| formula | symmetry | case | functional | remark | result | expt. |
|---|---|---|---|---|---|---|
| copper oxide Cu2O | Pn-3m | (111) surface, 9.8-Å-thick slab | HSEsol | - | ionisation energy 5.83 eV | ionisation energy 5.78 eV ((111) face, 90 K, 6 eV laser photoemission) |
| niobium vanadium nitride NbVN2 | P3m1 | - | PBE | - | N(E) within ~0.2 eV of EF 0.524 states/eV per atom; ⟨vF⟩ 2.748 10⁵ m/s | - |
| mercury zinc selenide HgZn2Se3 | Imm2 | - | RPBE | doubtful: it includes the strain energy of another functional's geometry | ΔHf -0.42 eV/atom | - |
| ordered K0.5Na0.5Au2 | P6_3mc | - | PET-MAD-S 1.6 (machine-learned potential) | - | average volume per atom 21.7 Å^3/atom | - |